gamma-TiCu [P4/nmm], (100) surface, 4.7 Å film | GGA-PBE | specific surface energy 1.99 J m⁻²
Ir₂SbAsS₂ [P2₁] | GGA-PBEsol | unit cell dimension a 5.908 Å | lattice parameter b 5.908 Å | lattice parameter c 5.916 Å
La₄S₅O [Cm] | GGA-PBE | compression modulus 62 GPa
Y₂Pd₂Pb [P4/mbm] | r²SCAN | unit cell dimension a 7.786 Å | lattice parameter c 3.713 Å | volumetric mass density 8.821 g/cm³ | mean distance to the closest neighbouring atom 2.874 Å | separation of the closest pair of atoms 2.751 Å; vs measured: a = 7.726, c = 3.678 Å (diffraction)
zinc-blende boron arsenide, (110) surface, film 21.9 angstroms in thickness | PBE+D3(BJ) (remark: doubtful: it includes the strain energy of another functional's geometry) | specific surface energy 1.90 J m⁻²
Ge3Si3N8 [R3], neutral Ge vacancy, 28-atom cell | PBE+D3 | net spin magnetic moment per cell 4 μ_B | largest atomic spin magnetic moment 0.727 μ_B
B2 CoFe [Pm-3m], (110) surface, film 7.9 angstroms in thickness | LDA | electron work function 4.90 eV
Ru₂ZnGe [P4/mmm], (110) surface, film 8.4 angstroms in thickness | vdW-DF-cx | DOS within ~0.2 eV of EF 1.238 states/eV per atom
MoWCr₂Si₈ [P-1] | GGA-PBEsol | volumetric mass density 6.725 g/cm³ | mean distance to the closest neighbouring atom 2.519 Å | unit cell dimension a 4.425 Å | lattice parameter b 6.257 Å | lattice parameter c 6.266 Å | mean nearest-neighbour (NN) distance of tungsten for a coordination number of 10 2.580 Å
cubic potassium antimonide [Fm-3m] | GGA-PBE (remark: doubtful: it includes the strain energy of another functional's geometry) | formation energy -0.37 eV/atom; vs measured: K3Sb (P63/mmc): formation enthalpy -180 kJ/mol (298 K, thermochemical tables)
Al₄As₃Sb [Amm2], Ge at the Sb position, dopant: Ge, 25% | GGA-PBE | calculated widest band gap in the vicinity of the Fermi level 0.529 eV | calculated gap between the highest occupied and lowest unoccupied levels 0.000 eV
In₃Ga₂AlP₆ [C2], (100) surface, film 18.0 angstroms in thickness | SevenNet-l3i5 (machine-learned potential) | specific surface energy 0.62 J m⁻²
GeSi₂C₂Sn [Cm], (010) surface, film 6.9 angstroms in thickness | GGA-PBEsol | calculated energy band gap 0.24 eV
TiS₂ (titanium disulfide), vanadium at the Ti position in a sheet, on 1 of 12 sublattice sites | LDA | electron work function 5.92 eV
Sr2PH [P3m1], (11-20) surface, 4.4 Å film | GGA-PBEsol | slab thickness between the outermost nuclei 2.351 Å | separation of the closest pair of atoms 2.433 Å
TaVO5 [P21/m], (010) surface, 9.3 Å film | r²SCAN+rVV10 | EA 5.18 eV
AlOCl (aluminum oxychloride) [Pmmn], 2D slab, 3-layer slab | r²SCAN+D3(BJ) | mean distance to the closest neighbouring atom 2.001 Å | thickness t measured between outermost atomic centres 20.56 Å | average layer spacing d_avg 7.787 Å
GeCrTe3 [R-3], sheet, 1 layer | r²SCAN+D3(BJ) | EA 4.45 eV
Ti₂GeSi₃ [P2/c], (001) surface, film 6.4 angstroms in thickness | GGA-PBEsol | DOS within ~0.2 eV of EF 0.838 states/eV per atom
zinc-blende CdS [F-43m], (110) surface, 10.4 Å film | GGA-PBE | specific surface energy 0.36 J m⁻²
SbInSe₂Te, 2D slab | GGA-PBEsol (remark: doubtful) | EA 4.12 eV
C15 TiCo₂ [Fd-3m], Pd at the Co position, on 1 of 16 sublattice sites | LDA (remark: doubtful: it includes the strain energy of another functional's geometry) | substitution energy 0.59 eV
Co₂Pd [P-3m1], (11-20) surface, film 6.6 angstroms in thickness | GGA-PBE | electron work function 4.53 eV
β-germanium nitride [P6₃/m], (0001) surface, film 7.8 angstroms in thickness | HSE06+D3(BJ) | calculated direct gap Eg,dir 1.802 eV